DFT results

Task: estimate the PBEsol result for orthorhombic Ag₂Al (Cmmm, no. 65).
Answer: computed bandgap 0.0 eV

Task: estimate the CHGNet 0.3.0 (machine-learned potential) result for orthorhombic ordered Sn₀.₂₅Si₀.₇₅ (Imm2, no. 44) (+0.8% [001] uniaxial strain).
Answer: mean atomic volume 24 Å^3/atom

Q: What does PBEsol give for triclinic Zn₆Se₂TeS₃ (P1, no. 1)?
A: The static relative permittivity is 10.

Q: What does M06-SX give for rhombohedral Gd₃MoO₆ (R3̄, no. 148) (remark: doubtful)?
A: The largest local magnetic moment (spin contribution) is 6.888 μB.

Q: What does PBEsol give for orthorhombic InAl₂B₂N₅ (Imm2, no. 44) (+1.5% [001] uniaxial strain) (remark: without LO-TO splitting)?
A: The ω_max(Γ) is 934 1/cm.

Task: estimate the PBEsol result for tetragonal ZrO₂ ([100], [001] shear strain component = +3%).
Answer: minimum optical phonon frequency ω_min at the Γ point (imaginary modes negative) 118.0 1/cm, average high-frequency dielectric constant 5.580 and n_avg (long-wavelength limit, mean over directions) 2.362
Measurements on ZrO2 (tetragonal, P42/nmc) find a refractive index of 2.05 (film, visible region, approximate). Measurements on unstrained ZrO2 (tetragonal, P42/nmc) find an electronic permittivity of 4.9 (orientation average).

Task: estimate the PET-MAD-S 1.6 (machine-learned potential) result for Rb2SnF2Cl4 (C2/m) (remark: without LO-TO splitting).
Answer: ω_max(Γ) 526 1/cm

Task: estimate the rVV10 result for cubic SnF₄ (I4̄3m, no. 217) (6 GPa).
Answer: minimum optical phonon frequency ω_min at the Γ point (imaginary modes negative) -141.7 1/cm

Task: estimate the PBEsol result for orthorhombic CaIrZn (Imma, no. 74) (remark: without LO-TO splitting).
Answer: ω_max(Γ) 246 1/cm

Task: estimate the SCAN+rVV10 result for trigonal AlSiP (P3m1, no. 156).
Answer: E_f -0.4 eV per atom

Task: estimate the r2SCAN result for tetragonal Hf₂MoCu (P4/mmm, no. 123) (using the Hf₂MoPt cell parameters).
Answer: basal-plane ρ_e-ph at 300 K 29.54 uOhm cm, e-ph resistivity at 300 K (I ∥ c) 26.90 uOhm cm, dimensionless electron–phonon coupling λ_el-ph 0.654 and electron mean free path (EMFP) at 300 K 3.591 nm

Task: estimate the HSE06 result for tetragonal KMgTlF₄ (I4mm, no. 107).
Answer: computed bandgap 5.1 eV

Q: What does r²SCAN0 give for cubic perovskite KTaO₃?
A: The computed E_g^dir is 5.248 eV.
Experiment gives KTaO3 (Pm-3m) a smallest direct gap of 4.35 eV (single crystal, spectroscopic ellipsometry).

Task: estimate the HSE06 result for orthorhombic ZrRhPtPd (Pmmm, no. 47).
Answer: mean atomic volume 16 Å^3/atom

Q: What does r2SCAN give for monoclinic Ga₂Al₂PSb₂As (C2, no. 5)?
A: The directional harmonic mean hole mass ⟨1/m_h*⟩⁻¹ is 0.246 m_e, the highest zone-center phonon frequency of the computed cell is 402.9 1/cm and the energy relative to the composition-weighted average of Ga₂Al₂PAs₃ and Ga₂Al₂PSb₃ in their Fmm2 forms is 6.837 meV/atom.

Q: What does r2SCAN give for hexagonal CrSnO₂ (P6₃/mmc, no. 194) (biaxial ε_∥ = +1.5%, (112̄0) plane)?
A: The magnetization M is 0.7 μB per atom.